Calculated properties

When Co2PtNi2Al3 [Pmm2] is calculated with MS-PBEl, the mean density of states in a window of roughly ±0.2 eV centred on E_F is 0.561 states/eV per atom.

When intermetallic V3Ru2 [P4/mmm] (biaxially strained by +2% in the (110) plane) is calculated with MVS, the mean density of states in a window of roughly ±0.2 eV centred on E_F is 1.178 states/eV per atom.

When Ti3Cu4 (I4/mmm) is measured, the ordered moment is 0.17 μB (single crystal, for Ti, 5 K, single-crystal neutron diffraction). We ran r²SCAN on intermetallic Ti3Cu4 [I4/mmm] and found that its mean density of states in a window of roughly ±0.2 eV centred on E_F is 0.381 states/eV per atom, its spin polarisation in the vicinity of the Fermi level is -8.59 % and its largest local magnetic moment (spin contribution) is 0.398 Bohr magnetons.

When the zirconium nickel silicide ZrNiSi2 [Pmn21] is calculated with r²SCAN, the mean density of states in a window of roughly ±0.2 eV centred on E_F is 0.275 states/eV per atom.

Experimentally, MnGe (P213) has an ordered moment of 1.81 μB (for Mn, in a model of a helix of constant moment, at 1.8 K, by neutron diffraction, on a powder). We ran r²SCAN on MnGe (manganese monogermanide) [P213] (-1.5% strain applied along the [001] axis) and found that its mean density of states in a window of roughly ±0.2 eV centred on E_F is 0.399 states/eV per atom, its spin polarisation in the vicinity of the Fermi level is -16.38 % and its largest local magnetic moment (spin contribution) is 2.489 Bohr magnetons.

We ran r²SCAN on the zirconium oxide Zr3O [R-3c] (biaxially strained by +3% in the (11-20) plane) and found that its mean density of states in a window of roughly ±0.2 eV centred on E_F is 0.437 states/eV per atom, its total energy per atom referenced to zero strain is 18.23 meV per atom and its avg. in-plane stress (+ = tension) is 4.527 GPa.

We ran r²SCAN on CsRbIrCl4Br2 [I-4m2] (biaxially strained by +1.2% in the (001) plane) and found that its mean density of states in a window of roughly ±0.2 eV centred on E_F is 0.613 states/eV per atom, its spin polarisation in the vicinity of the Fermi level is -94.23 %, its largest local magnetic moment (spin contribution) is 0.562 Bohr magnetons, its total energy per atom referenced to zero strain is 0.295 meV per atom and its avg. in-plane stress (+ = tension) is 0.196 GPa.

When the tantalum vanadium silicide TaVSi [P-62m] is calculated with GGA-PBEsol, the mean density of states in a window of roughly ±0.2 eV centred on E_F is 1.121 states/eV per atom, the spin polarisation in the vicinity of the Fermi level is -16.55 % and the largest local magnetic moment (spin contribution) is 0.319 Bohr magnetons.

When CuO2F [C2221] is calculated with SCAN+rVV10, the mean density of states in a window of roughly ±0.2 eV centred on E_F is 0.141 states/eV per atom.

When the cobalt titanium silicide Co2TiSi2 [I4/mmm] (with the lattice vectors of Co2HfSi2) is calculated with WC, the mean density of states in a window of roughly ±0.2 eV centred on E_F is 0.614 states/eV per atom.

We ran GGA-PBEsol on WPd7 [I4/mmm] (at 1.5 GPa) and found that its mean density of states in a window of roughly ±0.2 eV centred on E_F is 0.729 states/eV per atom.

When the scandium nickel silicide ScNi3Si2 [P6/mmm] is calculated with GGA-PBEsol, the mean density of states in a window of roughly ±0.2 eV centred on E_F is 0.797 states/eV per atom.

When MgHg2SeTe2 [Immm] is calculated with WC, the mean density of states in a window of roughly ±0.2 eV centred on E_F is 0.389 states/eV per atom.

We ran GGA-PBEsol on Fe2CoGe [F-43m] (+2% biaxial strain in the (110) plane, other dimensions held) and found that its mean density of states in a window of roughly ±0.2 eV centred on E_F is 0.546 states/eV per atom, its Fermi velocity averaged over the Fermi surface is 3.491 10⁵ m/s, its spin polarisation in the vicinity of the Fermi level is 14.67 %, its largest local magnetic moment (spin contribution) is 2.656 Bohr magnetons, its MAE (positive for easy axis) is -0.006 meV per atom and its uniaxial magnetocrystalline anisotropy constant K_u (positive for easy axis) is -0.080 MJ/m³.

When intermetallic Ti4Pd [I4/mmm] is calculated with vdW-DF2, the mean density of states in a window of roughly ±0.2 eV centred on E_F is 1.425 states/eV per atom.

We ran TASK on intermetallic CoPd5 [R32] (biaxially strained by -3% in the (0001) plane) (remark: doubtful: the run may have ended in a false, metastable or unconverged electronic or spin state) and found that its mean density of states in a window of roughly ±0.2 eV centred on E_F is 1.011 states/eV per atom, its spin polarisation in the vicinity of the Fermi level is -73.55 % and its largest local magnetic moment (spin contribution) is 2.358 Bohr magnetons.